First-principles data

antiperovskite Lu3InN (space group Pm-3m) was studied in DFT-r2SCAN, where its D_calc equals 10.75 g/cc, its mean nearest-neighbour (NN) spacing equals 2.521 Å, its lattice parameter a equals 4.656 Å and its mean bond length between the Lu site and its 2 nearest neighbours equals 2.328 Å. As measured, it has a = 4.672 Å (diffraction).
Within DFT-r2SCAN, CaZn3Ge (space group P4mm) is found to have a cell volume per atom of 18.5 Å³/atom.
cubic GaSb was studied in AFQMC, where its cohesive energy of the solid equals 3.107 eV/atom. As measured, it has a cohesive energy of 2.99 eV per atom (enthalpy of atomisation).
ordered HgS0.2Se0.8 (space group R3m, no. 160) was studied in DFT-PBEsol, where its elastic stiffness constant C44 equals 12.43 GPa, its Voigt-Reuss-Hill Poisson ratio ν_VRH equals 0.375, its isotropic aggregate V_P equals 3.006 km s⁻¹, its aggregate shear-wave velocity V_S equals 1.343 km s⁻¹ and its Debye temperature Θ_D from the average sound velocity equals 148.3 K.
SrAuGa2Sn (space group Imm2, no. 44) was studied in DFT-PBEsol, where its bulk modulus equals 63 GPa.
FeNiSi2 (space group P4/mmm, no. 123) was studied in MACE-MPA-0 (machine-learned potential), where its min. optical phonon freq. at Γ (imag. as negative) equals 147.1 cm-1.
Within mBEEF, BaSr5O6 (space group P-62m, no. 189) is found to have a cell volume per atom of 17.8 Å³/atom.
Cu2Ge (space group P-62m, no. 189) was studied in PET-OMat-S (machine-learned potential), where its cell volume per atom equals 13.5 Å³/atom.
ordered Ta1.5Nb2.5Pt (space group Amm2, no. 38) was studied in DFT-r2SCAN, where its average bond length from Ta to its 14 closest atoms equals 3.028 Å.
Within DFT-HSE06, LaNiGe3 (space group Fmm2, no. 42) is found to have an average DOS within approximately ±0.4 eV of the Fermi level of 0.208 states/eV per atom.
Within r²SCAN+rVV10, CoCu (space group Pm-3m, no. 221) is found to have a cell volume per atom of 11.0 Å³/atom.
Lu2PbI2 (space group R-3m, no. 166) was studied in HSE06+D3(BJ), where its formation enthalpy equals -1.29 eV/atom.
Ti4C2PSe (space group P-6m2, no. 187) was studied in MACE-MPA-0 (machine-learned potential), where its elastic stiffness constant C44 equals 139.1 GPa, its Voigt-Reuss-Hill Poisson ratio ν_VRH equals 0.226, its isotropic aggregate V_P equals 7.983 km s⁻¹, its aggregate shear-wave velocity V_S equals 4.748 km s⁻¹ and its Debye temperature Θ_D from the average sound velocity equals 665.3 K.
SrIrCuZn (space group R3m) (-1% uniaxial strain along [1-100]) was studied in DFT-HSE06, where its average DOS within approximately ±0.2 eV of the Fermi level equals 0.344 states/eV per atom, its average v_F equals 6.118 10⁵ m/s, its energy difference ΔE with respect to the unstrained lattice equals 0.879 meV per atom and its axial stress under uniaxial loading (tensile positive) equals -1.243 GPa.
Within DFT-r2SCAN, Fe5Ni (space group P4/mmm, no. 123) (remark: not the ground state) is found to have a lattice parameter a of 2.473 Å, a unit cell dimension c of 11.52 Å, a D_calc of 7.964 g/cc, a mean nearest-neighbour (NN) spacing of 2.473 Å, a shortest Ni–neighbor distance in the first coordination shell of 2.473 Å and a longest Ni bond length in the first coordination shell of 2.499 Å.
B1 ScS was studied in rev-vdW-DF2, where its average DOS within approximately ±0.4 eV of the Fermi level equals 0.545 states/eV per atom.